Simulation summary

Ti₂FeIr₂CuGa₂ (P4̄m2) (ordered, space group P4̄m2, 100% unlike pairs) was studied in PBEsol, where its lattice constant a equals 4.225 Å, its lattice constant c equals 6.043 Å, its density equals 11.38 g/cm³ and its mean distance to the nearest neighbour equals 2.583 Å.
YZnAl (P6₃/mmc) (biaxial ε∥ = -3.6%, (0001) plane) was studied in N12-SX, where its calculated band gap equals 0.00 eV.
Al₃PAs₂ (P3̄m1) was studied in r2SCAN, where its volume equals 17.4 Å³ per atom.
Within PBEsol, BaAlGeH (P3m1) is found to have a lattice constant a of 4.328 Å, a lattice constant c of 5.089 Å, a density of 4.785 g/cm³, a mean distance to the nearest neighbour of 2.148 Å, a shortest distance from Ge to its first shell of neighbours of 2.536 Å and a longest distance from Ge to its first shell of neighbours of 2.536 Å. In the lab, it shows a = 4.345, c = 5.216 Å (300 K, diffraction).
Within HSE06, PdCu₂Sn₄ (C2/m) is found to have a density of states within about 0.2 eV of the Fermi level of 0.287 states/eV per atom.
NbCr₂Se₅S (Cm) (+1% uniaxial deformation along [010]) was studied in r²SCAN+rVV10, where its density of states within about 0.2 eV of the Fermi level equals 0.306 states/eV per atom, its spin polarisation near the Fermi level equals 37.79 % and its largest spin moment on one atom equals 2.896 μB.
Within r2SCAN, Hf4Fe3Rh (Pmmm) is found to have a net moment of 0.16 μB per atom.
Within r2SCAN, CaBeAsH (P3m1) is found to have a mean electron mass of 0.53 electron masses.
Within PBEsol, Fe₃Co₂PdNi₆ (Pm) is found to have an energy of formation of -0.01 eV per atom.
Within r2SCAN, Ca₂In₆Cd (P3̄m1) is found to have a lowest optical phonon at the zone centre (negative if imaginary) of 33.12 cm⁻¹.
Within SevenNet-l3i5 (machine-learned potential), cesium fluorosilicate (Fm3̄m) is found to have an energy of formation of -3.20 eV per atom. In the lab, Cs2SiF6 (Fm-3m) shows a formation enthalpy of -2801 kJ/mol, or -3.226 eV/atom (298 K).
Within r²SCAN+rVV10, FeSn₂TaO₈ (Immm) (remark: not the ground state) is found to have a net moment of 0.42 μB per atom.